{"formula": "4H-ZnS", "sg": "P63mc", "xc": "PBEsol", "volume [Å³/atom]": 19, "observed": "volume = 19.81 Å³/atom (4-layer polytype, diffraction)"}
{"formula": "Fe4AsPCl2", "sg": "P4mm, no. 99", "case": "ε_biax = +1% in the (001) plane", "xc": "PBE+D3(BJ)", "volume [Å³/atom]": 17}
{"formula": "ordered Sn0.25Si0.25Ge0.5", "sg": "P3m1, no. 156", "case": "25% unlike-species pairs, P3m1 ordering", "xc": "PBEsol", "volume [Å³/atom]": 25}
{"formula": "ordered Ge0.625Si0.375", "sg": "Pmm2, no. 25", "case": "ε_[100] = +1.5%, uniaxial", "xc": "r2SCAN", "volume [Å³/atom]": 22}
{"formula": "Sr2CoMnO5", "sg": "Ima2, no. 46", "xc": "PBE+U", "volume [Å³/atom]": 14}
{"formula": "InAlS3", "sg": "P63/mmc", "xc": "PBE+D3(BJ)", "volume [Å³/atom]": 21}
{"formula": "ordered InP0.2As0.8", "sg": "R3m, no. 160", "xc": "r2SCAN", "volume [Å³/atom]": 28}
{"formula": "MnP-type PtGe", "sg": "Pnma", "xc": "PBE", "volume [Å³/atom]": 17, "observed": "volume = 16.14 Å³/atom (diffraction)"}
{"formula": "Hf3SSe5", "sg": "R3", "xc": "rev-vdW-DF2", "volume [Å³/atom]": 24}
{"formula": "cubic perovskite potassium tin triiodide", "xc": "r2SCAN", "volume [Å³/atom]": 48}
{"formula": "hafnium(IV) carbide", "sg": "P6_3mc, no. 186", "case": "P63mc (form 2) before relaxation", "xc": "PET-OMAD-S (machine-learned potential)", "volume [Å³/atom]": 15}
{"formula": "Sr2TiRuO6", "sg": "P4/mmm, no. 123", "case": "at 6 gigapascals", "xc": "PBE", "volume [Å³/atom]": 12}